scandium palladium boride (ScPd3B) (Pm-3m, No. 221) was studied in r2SCAN, where its mass density equals 8.41 g/cm^3, its ΔE vs. competing phases equals 196 meV/atom, its E_coh equals 5.04 eV/atom and its density of states at the Fermi level equals 0.57 per eV per atom.
Ca4In2N (Cmmm) was studied in r2SCAN+rVV10, where its magnetic moment per atom equals 0.00 μB/atom.
sodium indium selenide (NaInSe2) (I-42d, No. 122) was studied in PBEsol, where its average volume per atom equals 29.9 Å³/atom. As measured, NaInSe2 (R-3m) has a volume of 23.79 Å³/atom (diffraction).
Within r2SCAN, delta′-niobium(III) nitride (P63/mmc, No. 194) is found to have a formation energy of -1.31 eV/atom. Measurements on NbN (phase not stated) find a formation enthalpy of -59 kcal/mol (298 K).
dolomite-type SrSnB2O6 (temperature: 300) was studied in Boltzmann equation in PET-MAD, on a structure that the potential relaxed and DFT didn't, where its mean lattice thermal conductivity κL at 300 K (BTE, machine learning potential) equals 5.76 W m-1 K-1, its lattice thermal conductivity along the most conductive direction at 300 K from the Boltzmann transport equation with a machine-learned potential equals 6.24 W m-1 K-1, its LTC in the most thermally resistive direction at 300 K from the phonon Boltzmann equation with MLIP force constants equals 4.82 W m-1 K-1, its lattice thermal conductivity anisotropy ratio κ_max/κ_min at 300 K (BTE, machine-learned potential) equals 1.29, its isotopically pure mean κL at 300 K (MLIP, BTE) equals 5.84 W m-1 K-1 and its average phonon linewidth-to-frequency ratio at 300 K from the Boltzmann transport equation with a machine-learned interatomic potential equals 1.8 %.
rock-salt ZrB (Fm-3m) was studied in r2SCAN+rVV10, where its average volume per atom equals 14.8 Å³/atom.
Within a calculation of effective masses (r2SCAN on HSE06+D3's structure, without spin-orbit coupling), ZrSe2S (P21/m, No. 11) is found to have a mean hole effective mass mh* of 1.17 m_0, an effective hole mass mh* along the direction of smallest mass of 0.48 m_0, a hole effective mass in the heaviest direction of 5.62 m_0, a DOS effective mass md* for holes of 2.90 m_0, a splitting between the top two valence bands at the VBM of 0.15 eV and a closest approach in energy of the top valence band to the next lower band around the VBM of 0.04 eV.
zirconium tin sulfide (ZrSnS3) (Pnma, No. 62) was studied in G0W0 with spin-orbit coupling, where its calculated E_gap equals 1.80 eV. Experiment gives it a band gap of 1.16 eV (powder, optical measurement).
Within r2SCAN, ThCoSn (P-62m) is found to have a calculated E_gap of 0.00 eV.
cesium rubidium aluminum fluoride (Cs2RbAlF6) (Fm-3m, No. 225) was studied in HSE06, where its calculated E_gap equals 8.90 eV.
Within r2SCAN+rVV10, cesium magnesium iodide (Cs2MgI4) (I4/mmm, No. 139) is found to have a pressure coefficient of the mean refractive index of 38.11 10⁻³ per GPa, a maximum M2 (longitudinal acoustic mode) of 45 10⁻¹⁵ s³/kg and a highest value of the Brillouin figure n⁷p²/(ρv) of 437.4 10⁻⁹ m² s/kg.
tantalum germanide (TaGe) (Pnma, No. 62) was studied in r2SCAN+rVV10, where its magnetic moment per atom equals 0.00 μB/atom.
SnAsPS (Pmn21, No. 31) was studied in HSE06, where its calculated E_gap equals 0.95 eV.
Within r2SCAN, the Sc-Tl compound Sc5Tl3 (I4/mcm, No. 140) is found to have a highest magnetic moment on any atom of 0.17 Bohr magnetons, a μ_0M_s of 0.08 T, a magnitude of the spin polarization at the Fermi level of 71 % and an energy of the lowest non-ferromagnetic order relative to the ferromagnetic state of 16 meV per magnetic atom.
the Sr-Ga compound SrGa (Pm-3m, No. 221) was studied in r2SCAN, where its magnetic moment per atom equals 0.00 μB/atom.
the Y-Pd-Ag compound Y2PdAg (Fm-3m, No. 225) (wavelength: 633, thickness: 10) was studied in PBEsol, for the best-conducting or the mean polarisation (remark: above a zero of ε1 at 2.57 eV that is too damped to count), where its lowest plasmon energy for the most conductive or the average polarisation equals 10.69 eV.
the Y-Pd-Au compound Y2PdAu (Fm-3m, No. 225) was studied in PBE, where its mass density equals 8.83 g/cm^3, its ΔE vs. competing phases equals 40 meV/atom, its E_coh equals 4.65 eV/atom and its density of states at the Fermi level equals 0.74 per eV per atom.
Within r2SCAN+rVV10, K2MnAsCl (P4/nmm) (remark: or more) is found to have a hole effective mass in the heaviest direction of 50 m_0.
Within r2SCAN+rVV10, PtTe2 (platinum ditelluride) (P-3m1, No. 164) is found to have a mass density of 9.96 g/cm^3, a ΔE vs. competing phases of -80 meV/atom, an E_coh of 4.10 eV/atom and a density of states at the Fermi level of 0.41 per eV per atom. Experimentally, it has a density of 9.8 g/cm³ (CdI2 type, single crystal, slightly Pt-deficient, trace S, hydrostatic weighing).
lanthanum lutetium fluoride (LaLuF6) (P-6, No. 174) was studied in r2SCAN, where its magnetic moment per atom equals 0.00 μB/atom.
Within HSE06, Ra2AsBr (R-3m) is found to have a calculated E_gap of 1.76 eV.
Within HSE06, Ba(N3)2 (C2/m) is found to have a calculated smallest direct band-gap energy Eg,dir of 4.95 eV.
Within r2SCAN, FeB-type HfB (Pnma) is found to have a magnetic moment per atom of 0.00 μB/atom.
Within r2SCAN, cesium titanium hydride (Cs2TiH6) (R32, No. 155) is found to have a formation energy of -0.17 eV/atom.